Calculated properties

crystal, space group, case, measured, functional, remark, result
Pd2In7Sn3, #156, -, -, PET-OMat-S (machine-learned potential), -, elastic constant C11 58.84 GPa; elastic constant C12 44.10 GPa; elastic constant C13 39.71 GPa; elastic constant C33 53.38 GPa; elastic constant C44 13.73 GPa
Pt3Co5Si8, Cm, -, -, r²SCAN, doubtful: it includes the strain energy of another functional's geometry, energy of formation -0.54 eV/atom
MnFeNi6, #123, (100) in-plane biaxial strain of +1%, -, GGA-PBE, doubtful, "mean in-plane stress, positive in tension 2.352 GPa"
ordered W0.25Mo0.75N, #186, -, -, GGA-PBEsol, without LO-TO splitting, top optical phonon 658 cm-1
AlInPAs, #160, (11-20) in-plane biaxial strain of +1.6%, -, HSEsol, -, calculated smallest direct gap 1.464 eV
TiO2, #137, -, "TiO2 (anatase, I41/amd): smallest direct gap 3.5 eV", HSE03, -, calculated smallest direct gap 3.761 eV
KYZr2O6, #38, -, -, r²SCAN, -, mean electron mass 1.14 m_e
ordered AlAs0.75P0.25, #215, -, -, PBE+D2, -, hole mass (harmonic mean over directions) 0.267 m_e
Cu2ZnSnSTe3, #1, -, -, GGA-PBEsol, -, longest distance from Cu to its first shell of neighbours 2.580 Å
ordered W0.5Mo0.5Se2, #187, -, "W0.5Mo0.5Se2 (alloy, P63/mmc): smallest direct gap 1.6 eV (80 K, reflectance)", PBE+D3(BJ), -, calculated smallest direct gap 1.320 eV
antifluorite Mg2Sn, #225, 3 GPa, "Mg2Sn (antifluorite, Fm-3m) at ambient pressure: band gap 0.21 eV (298 K)", PW91, -, calculated band gap 0.00 eV
MgHg2ZnO4, #47, -, -, MACE-MPA-0 (machine-learned potential), without LO-TO splitting, top optical phonon 448 cm-1